{"compound": "ordered Si0.5Ge0.5", "space_group": "Cm", "system": "uniaxially strained by +2.4% along [010]", "method": "HSE06@PBE", "theoretical smallest direct gap [eV]": 1.026}
{"compound": "LuScSi2Se7", "space_group": "C2", "system": "pressurized to 8 GPa", "method": "r2SCANh", "theoretical smallest direct gap [eV]": 2.006}
{"compound": "cubic Li3Bi", "space_group": "Fm-3m", "system": "-1.2% biaxial strain in the (001) plane", "method": "GW (G0W0@PBE)", "theoretical smallest direct gap [eV]": 1.912}
{"compound": "Ga2CS", "space_group": "P3m1", "method": "WC", "theoretical smallest direct gap [eV]": 1.412}
{"compound": "strontium calcium hafnium oxide Sr2CaHf2O7", "space_group": "I4mm", "system": "lattice fixed to that of Sr2CaTi2O7", "method": "PBE+U", "theoretical smallest direct gap [eV]": 3.923}
{"compound": "magnesium cadmium zinc oxide MgCdZn4O6", "space_group": "Cm", "system": "+1.8% shear, axes [001] and [010]", "method": "r2SCAN meta-GGA", "theoretical smallest direct gap [eV]": 1.240}
{"compound": "cesium silicofluoride", "space_group": "Fm-3m", "system": "uniaxially strained by -2% along [111]", "method": "GGA-PBEsol", "theoretical smallest direct gap [eV]": 7.222}
{"compound": "anatase hafnium(IV) oxide", "method": "HSE06@PBE", "theoretical smallest direct gap [eV]": 6.593, "observed": "HfO2 (monoclinic, P21/c): smallest direct gap = 5.61 eV (powder, 300 K, diffuse reflectance)"}
{"compound": "tetragonal yttrium(III) phosphate", "method": "DFT-LDA", "theoretical smallest direct gap [eV]": 6.162, "observed": "optical gap = 8.55 eV (powder, 7 K, exciton peak in VUV luminescence excitation spectrum)"}
{"compound": "Ca3AsPO8", "space_group": "R3m", "method": "HSE06@PBE", "theoretical smallest direct gap [eV]": 6.427}
{"compound": "ordered In0.5Al0.5Sb", "space_group": "P-4m2", "method": "DFT-LDA", "theoretical smallest direct gap [eV]": 0.558}
{"compound": "ScAl3O6", "space_group": "P-3m1", "system": "-3% biaxial strain in the (0001) plane", "method": "HSE06 hybrid DFT", "theoretical smallest direct gap [eV]": 6.464}